Simulation summary

With r2SCAN, we obtain for Au substituting for Zn in AlGaZnO4 (Imma) (1 in 4) a lattice constant a of 5.776 Å, a lattice constant b of 5.894 Å, a lattice constant c of 8.372 Å, a mean distance from the doped site to its 4 nearest neighbours of 2.125 Å and a change in volume per atom of 3.160 %.

Calculations on a SnGe2Te3(0 1 0) slab (Cm) (4.3 Å film) with HSE06@PBE yield a calculated band gap of 0.96 eV.

With r2SCAN, we obtain for a (0 0 1)-oriented surface of tungsten ruthenium oxide (WRuO4) (P-421m) (17.0 Å film) an ionization energy of 5.74 eV.

With PBE+D3, we obtain for a neutral Sb vacancy (site 1 of 3) in Al2SbBi (Pm) (24-atom cell, from the pure elements) (remark: doubtful: it includes the strain energy of another functional's geometry) a formation energy of 3.07 eV.

Calculations on 6H-zinc sulphide (P63mc) with PBE0@PBE yield a calculated band gap of 3.95 eV. When it is measured, the band gap is 3.84 eV (6H).

With LDA, we obtain for a nanosheet of zirconium titanium selenide (Zr2TiSe6) an ionization energy of 5.64 eV.

Calculations on zinc replacing aluminum (ZnAl) (next to 3 Al and 11 Li) in Li-Al compound Li5Al4 (C2/m) (1 in 32) with PBE yield a substitution energy of -0.13 eV.

Calculations on neutral tin on the hafnium site (SnHf) in zinc hafnium tin oxide (Zn2HfSnO6) (R3) (40-atom cell, from the pure elements) with MACE-MPA-0 (machine-learned potential) yield a formation energy of 5.66 eV.

With LAK, we obtain for CdHgSb2S4Cl2 (Pmn21) (remark: doubtful: it includes the strain energy of another functional's geometry) a formation energy of -0.62 eV/atom.

With PBE+D3(BJ), we obtain for a neutral niobium monovacancy (VNb) in WNbSe2S2 (P3m1) (24-atom cell, from the pure elements) a formation energy of 4.69 eV.

Calculations on Sn2GeSeTe2 (P3m1) with r2SCAN yield a lattice constant a of 4.297 Å and a lattice constant c of 11.16 Å.

With PBE, we obtain for the (11-20) surface of Ga2PAs (R3m) (7.8 Å film) a calculated band gap of 1.09 eV. Experimentally, bulk Ga2PAs (alloy, F-43m) has a band gap of 2.0 eV (300 K).

Calculations on a sheet of SnPbO2 (P4/nmm) (4 layers) with LDA yield an ionization energy of 5.00 eV.

With PBE, we obtain for Al4Ga4N4As3P (R3m) a volume of 16.8 Å³/atom.

Calculations on an ordered Cs0.5Rb0.5I(11-20) slab (R-3m) (5.4 Å film) with HSE06@PBE yield a calculated smallest direct gap of 4.599 eV.

Calculations on an ordered Cd0.5Zn0.5O(0 1 0) slab (Pmc21) (18.2 Å film) with LDA yield an electron affinity of 5.57 eV.

Calculations on a neutral Sn-on-Ge antisite in SnGeO4 (Pnc2) (24-atom cell, from the pure elements) with PBEsol yield a formation energy of 0.12 eV.

Calculations on a wurtzite cadmium telluride(10-10) slab (3.9 Å film) with LDA yield an ionization energy of 5.47 eV. In the lab, CdTe (F-43m) shows an ionisation energy of 5.9 eV (photoemission threshold).

Calculations on rock-salt MgS (Fm-3m) with PBE yield a volume of 17.9 Å³/atom. When MgS (Fm-3m) is measured, the volume is 17.61 Å³/atom (diffraction).

With PBEsol, we obtain for an ordered Mg0.5Cd0.5Se(0 1 0) slab (Pmn21) (8.5 Å film) a calculated band gap of 2.11 eV.

Calculations on Pt3Pd2Ni3Si4 (Pm) with PBE yield a lattice constant a of 6.293 Å, a lattice constant b of 3.598 Å and a lattice constant c of 7.174 Å.

Calculations on titanium tantalum niobium oxide (TiTa2NbO8) (Imm2) with PBEsol (remark: doubtful) yield a largest spin moment on one atom of 0.220 μB.

With MACE-MPA-0 (machine-learned potential), we obtain for a neutral hafnium monovacancy (VHf) in hafnium monocarbide (I4/mmm) (under -0.8% of biaxial strain in the (001) plane, 32-atom cell, C-rich) a formation energy of 6.02 eV.

Calculations on barium nickel sulfide (BaNiS2) (P4/nmm) with PET-OMat-S (machine-learned potential) yield a formation energy of -1.19 eV/atom.

With rev-vdW-DF2, we obtain for an ordered NbAs0.5P0.5(0 1 0) slab (Imm2) (5.1 Å film) (remark: doubtful: it includes the strain energy of another functional's geometry) a surface energy of 2.75 J/m2.

Calculations on a (11-20)-oriented surface of Co-Cu compound CoCu (R-3m) (8.6 Å film) with PBEsol yield a density of states within about 0.2 eV of the Fermi level of 1.024 states/eV per atom, a spin polarisation near the Fermi level of -64.18 % and a largest spin moment on one atom of 1.806 μB.

Calculations on the Mn-Fe-Co compound MnFeCo (I4mm) with MACE-MPA-0 (machine-learned potential) yield a bulk modulus of 94 GPa.

Calculations on ordered GaSb0.25As0.75 (P3m1) with PBE+D3 yield a calculated gap between filled and empty levels of 0.000 eV.

Calculations on a (1 1 0)-oriented surface of barium sulfide (Ba2S3) (I41md) (4.2 Å film) with optB88-vdW yield an ionization energy of 4.29 eV.

With PBE+D3(BJ), we obtain for iron replacing molybdenum (FeMo) in ordered W0.5Mo0.5SSe (P-6m2) (1 in 4) a lattice constant a of 3.218 Å, a lattice constant c of 12.33 Å, a mean distance from the doped site to its 6 nearest neighbours of 2.345 Å and a change in volume per atom of -0.467 %.

With PBEsol, we obtain for an ordered Ta0.5Nb0.5N(11-20) slab (P-6m2) (7.4 Å film) a density of states within about 0.2 eV of the Fermi level of 0.464 states/eV per atom.

With PBE, we obtain for a neutral native palladium interstitial (Pd(i)) in merenskyite (palladium ditelluride) (27-atom cell, Te-rich) (remark: doubtful: it includes the strain energy of another functional's geometry) a formation energy of 1.88 eV.